Simulation summary

DFT (PBEsol) gives the monoclinic ordered Sc0.6In0.4N(100) surface (C2/m, #12) (9.3 Å thick film) an electron affinity (EA) of 3.56 eV. DFT (PBE) predicts that a thin (100)-oriented layer of HfO2 (approximately 10 Å thick, with S on the outermost O sites) has an electron affinity (EA) of 5.04 eV. revPBE predicts that a (001) film of AlN (about 8 Å thick, with In for the outermost Al) has an electron affinity (EA) of 1.34 eV. DFT (PBE) gives the (010) surface of Ga2Te3 (Cc) (6.4 Å film) an electron affinity (EA) of 4.41 eV. DFT (PBE) gives the Si-I(110) surface (slab thickness 9.6 Å, H-passivated) an electron affinity (EA) of 3.67 eV. WC predicts that the monoclinic ordered Zr0.5Ti0.5O2(010) surface (Pc, #7) (9.9 Å thick film) has an electron affinity (EA) of 3.90 eV. PBE+D3(BJ) predicts that a sheet of CdGeCl6 (R3) (1 layer) has an electron affinity (EA) of 5.11 eV. DFT-LDA predicts that the tetragonal O2Zr(100) surface (3.6 Å thick film) has an electron affinity (EA) of 2.78 eV. In experiments on O2Zr (phase not stated), the electron affinity is 2.07 eV. optB88-vdW gives the (11-20) surface of Cd2HgSeTe2 (P3m1) (9.0 Å film) an electron affinity (EA) of 4.54 eV. PBE+D3(BJ) predicts that a sheet of Cd2HgCl6 (C2/m) (1 layer) has an electron affinity (EA) of 4.80 eV. DFT (PBEsol) gives the alpha-GeTe(11-20) surface (12.5 Å thick film) an electron affinity (EA) of 4.15 eV. Experimentally, GeTe (R3m) has an electron affinity of 4.2 eV (2e+20 carriers per cm³, from Al-Al2O3-GeTe junction, tunnelling). PW91 gives the (100) surface of beta-Ga2O3 (C2/m) (11.9 Å film) an electron affinity (EA) of 4.83 eV. Experimentally, it has an electron affinity of 4 eV (single crystal, (100) face, photoemission spectroscopy).